We ran r2SCAN on a (101)-oriented Zn3Te2Se surface (Cc) and found that its surface energy γ is 0.34 J m-2.

In experiments on Bi2CuO4 (P4/ncc), the ordered moment is 0.85 μB (for Cu, by neutron diffraction). We ran r²SCAN+rVV10 on copper bismuth oxide (Bi2CuO4) (P4/ncc) and found that its site magnetic moment (max.) is 0.62 μ_B, its magnetic polarization J is 0.00 T and its energy of the lowest non-ferromagnetic order relative to the ferromagnetic state is -12 meV per magnetic atom.

When TaHfC2 (R-3m) is calculated with r2SCAN, the elongation of the Wulff shape is 1, the flatness of the Wulff construction is 1, the largest {hkl} Wulff area fraction is 100 %, the weighted surface energy of the Wulff shape is 1.75 J m-2, the formation energy ΔEf for a 5 nm crystallite is -0.740 eV per atom and the equilibrium crystal shape (ECS) sphericity Ψ is 0.81.

We ran r²SCAN+rVV10 on GaTb3Te2 (Immm) and found that its formation energy per atom is -1.35 eV per atom.

Measurements on Sn5Sr3 (Cmcm) find a volume of 30.90 Å³/atom (diffraction). When Sn5Sr3 (Cmcm) is calculated with BEEF-vdW, the V/N is 32.9 Å^3/atom.

We ran the study of doping limits (r²SCAN, against HSE06's band edges) on ScInS3 (I41/amd) and found that its p-type pinning level E_pin − E_VBM is 1.16 eV and its n-type pinning energy below the CBM is -0.02 eV.

When Ru2Ra2O7 (R-3m) is calculated with r2SCAN, the crystallographic density Dx is 7.92 g cm⁻³, the energy above the convex hull of competing phases is 298 meV/atom and the cohesion energy is 4.80 eV per atom.

We ran HSE06 on Sr6ScGaB6O18 (R-3) and found that its V/N is 11.9 Å^3/atom.

When the (010) surface of Sr2Cu3O5 (Cmmm) (slab: large) is calculated with r2SCAN, the ΔE_H* (r2SCAN) is -1.86 eV, the E_ads of CH3 (r2SCAN) is -0.46 eV and the difference in adsorption energy (H minus CH3) at the r2SCAN level is -1.40 eV.

When SnNa2TeO6 (P2_1/c) is calculated with r2SCAN, the formation energy per atom is -1.66 eV per atom.

When a (109)-oriented Pt5Ni4 surface (I4/mmm) is calculated with r²SCAN+rVV10, the work function is 5.16 eV.

We ran r²SCAN+rVV10 on CuIn3Sb2Te2 (Cmm2) and found that its bulk modulus K is 46 GPa.

When a (110)-oriented Ga6Pd surface (Cmcm) is calculated with r2SCAN (remark: on (110), next to Ga), the dissociative adsorption barrier of gas-phase H2 (r2SCAN) is 0.863 eV, the E_ads(dissociated H2, adjacent fragments, r2SCAN) is 0.47 eV and the energy of the H2 dissociation transition state with the r2SCAN functional is 0.86 eV.

We ran r2SCAN on a (105)-oriented Sc3P2S surface (Immm) and found that its surface energy γ is 0.99 J m-2.

We ran r²SCAN+U on MnCaNaO4 (Cmcm) and found that its magnetic moment per atom is 0.00 Bohr magnetons per atom.

We ran r2SCAN on Ga2Mn3O8 (C2/m) and found that its bulk modulus K is 123 GPa.